Task: estimate the revM06 result for trigonal GaAl3AsSb3 (P3m1) (+2.4% strain along the [0001] axis, no transverse cell relaxation).
Answer: computed Eg^dir 1.594 eV, ΔE vs. the undeformed cell 4.983 meV per atom and σ_uniaxial (tensile > 0) 2.800 GPa

Q: What does DFT (r2SCAN) give for Sc4AlN5 (I4/m)?
A: The computed Eg^dir is 1.544 eV.

Task: estimate the hybrid DFT (HSE06) result for trigonal Al3P2As (P3m1) (biaxial ε∥ = +2.25%, (0001) plane).
Answer: computed Eg^dir 2.944 eV

Task: estimate the DD-PBE0 result for rhombohedral CaAl2S4 (R-3m) ([1-100]–[0001] shear strain: +3%).
Answer: computed Eg^dir 3.283 eV
As measured, unstrained CaAl2S4 (Fddd) has a band gap of 4.83 eV (single crystal, 13 K, optical absorption).

Task: estimate the r2SCANh result for rhombohedral InGaN2 (R-3m).
Answer: computed Eg^dir 1.832 eV
In the lab, In0.5Ga0.5N (alloy, wurtzite, P63mc) shows a band gap of 1.75 eV (film, 295 K, optical absorption).

Task: estimate the hybrid DFT (HSE06) result for Cs2HgSe (Fm-3m).
Answer: computed Eg^dir 2.610 eV

Task: estimate the M06-HF result for monoclinic Pb3O4 (P21/c) (same cell size and shape as Sn3O4).
Answer: computed Eg^dir 8.921 eV

Q: What does v2-sregTM give for tetragonal Be2AgGaSe4 (I-42m)?
A: The computed Eg^dir is 2.005 eV.

Task: estimate the DFT-PBEsol result for trigonal YScCu2O4 (P-3m1).
Answer: computed Eg^dir 2.464 eV

Task: estimate the hybrid DFT (HSE06) result for 4H-SiC (P63mc) (biaxial ε∥ = -0.5%, (10-10) plane).
Answer: computed Eg^dir 4.392 eV
As measured, unstrained SiC (3C, F-43m) has a smallest direct gap of 5.8 eV (X5v-X1c critical point transition, assigned with band calculation, reflectivity).

Task: estimate the r2SCAN+D3(BJ) result for cubic K3TeO4Cl (P-43m).
Answer: computed Eg^dir 3.940 eV

Task: estimate the hybrid DFT (HSE06) result for Cd4Zn4S7Se (P3m1).
Answer: computed Eg^dir 1.752 eV

Task: estimate the DFT (LDA) result for orthorhombic Ge2N2O (Cmc21) (biaxial ε∥ = +1.6%, (001) plane).
Answer: computed Eg^dir 2.692 eV

Task: estimate the GW (G₀W₀@HSE06) result for Sn2HfSiO6 (R3) (-2% biaxial strain in the (0001) plane).
Answer: computed Eg^dir 5.039 eV

Q: What does GW (G₀W₀@HSE06) give for SiBr3 (R-3)?
A: The computed Eg^dir is 7.186 eV.

Task: estimate the DFT (LDA) result for FrYSe2 (R-3m) (-0.8% uniaxial strain along [11-20]).
Answer: computed Eg^dir 1.818 eV

Q: What does hybrid DFT (HSE06) give for triclinic BaAu2SiTe3Se (P1)?
A: The computed Eg^dir is 1.130 eV.

Task: estimate the DFT (r2SCAN) result for BaPbHf2O6 (Imm2).
Answer: computed Eg^dir 4.405 eV

Task: estimate the PBE0-1/3 result for tetragonal Na2InGaSe4 (I-4) (P = 1.5 GPa).
Answer: computed Eg^dir 3.864 eV

Q: What does PBE0 give for B5P3AsSb (R3m) (+3.6% shear strain between [1-100] and [0001])?
A: The computed Eg^dir is 3.151 eV, the ΔE vs. the undeformed cell is 6.714 meV per atom and the tangential stress is 4.484 GPa.

Task: estimate the GW (G₀W₀@HSE06) result for orthorhombic CuInSTe (I212121).
Answer: computed Eg^dir 0.778 eV

Task: estimate the mBJ result for LaLiSTe (R-3m).
Answer: computed Eg^dir 2.420 eV

Q: What does DSH give for tetragonal InAl2P3 (I-4m2) (uniaxial [001] strain of +2%)?
A: The computed Eg^dir is 2.709 eV.

Q: What does PBE0 give for rhombohedral Ba2SbBr (R-3m)?
A: The computed Eg^dir is 2.300 eV.